Computed values

compound & space group & case & functional & remark & result & expt. \\
\hline
cubic perovskite lithium barium fluoride & - & - & HSE06@PBE & - & theoretical largest energy gap near the Fermi level 8.869 eV; theoretical energy gap between occupied and unoccupied states 8.869 eV & optical gap = 10.08 eV (single crystal, VUV absorption edge) \\
Al2 In1 N4 Sc1 & P3m1 & neutral In-on-Sc antisite, supercell size: 32 atoms, reference: pure elements & DFT-PBEsol & - & defect formation enthalpy ΔH$_{f}$ 3.64 eV & - \\
CoPdNiSi6 & P3m1 & - & DFT-r2SCAN & - & a-axis length 3.824 Å; c lattice constant 9.712 Å & - \\
MoSeTe & R3m & S substituting for Te, 1 in 16 & HSE06@PBE & doubtful: the k-points may have missed a band edge, or a crossing of bands & theoretical largest energy gap near the Fermi level 1.396 eV; theoretical energy gap between occupied and unoccupied states 1.396 eV & - \\
CrB-type ZrNi & - & - & DFT-PBEsol & - & a-axis length 3.259 Å; lattice parameter b 9.867 Å; c lattice constant 4.020 Å; ρ 7.704 g/cc; average nearest-neighbor distance ⟨d$_{NN}$⟩ 2.618 Å; separation of the closest pair of atoms 2.589 Å & a = 3.262, b = 9.972, c = 4.103 Å (orthorhombic Cmcm, 300 K, powder XRD, on the paper's own axes) \\
Al1 C1 N3 Ta3 & Pmm2 & - & DFT-PBEsol & doubtful: it includes the strain energy of another functional's geometry & formation enthalpy -0.93 eV per atom & - \\
C4 Si3 Ta1 & P3m1 & neutral vacant Ta site, supercell size: 32 atoms, reference: pure elements & PET-OMat-S (machine-learned potential) & - & defect formation enthalpy ΔH$_{f}$ 3.07 eV & - \\
ordered Sc$_{0.8}$In$_{0.2}$N & C2/m & C-on-N substitution (next to 6 Sc), site fraction 1/15 & DFT-PBEsol & - & ΔE$_{sub}$ 4.07 eV & - \\
In3 Li1 P4 Sr1 & P$\bar{4}$3m & - & DFT-PBEsol & - & formation enthalpy -0.39 eV per atom & - \\
Al4P3As & R3m & (11-20) surface, 3.9 Å film & PBE+D3(BJ) & doubtful: it includes the strain energy of another functional's geometry & surface formation energy 0.89 J/m2 & - \\
SrHfP2 & R-3m & Eu substituting for Sr, 1 in 7 & DFT-PBEsol & - & ΔE$_{sub}$ -0.59 eV & - \\
Ge1 Hg2 O4 & Fddd & - & MACE-MPA-0+D3(BJ) (machine-learned potential) & - & atomic volume 15.2 Å^3/atom & volume = 14.35 Å³/atom (diffraction) \\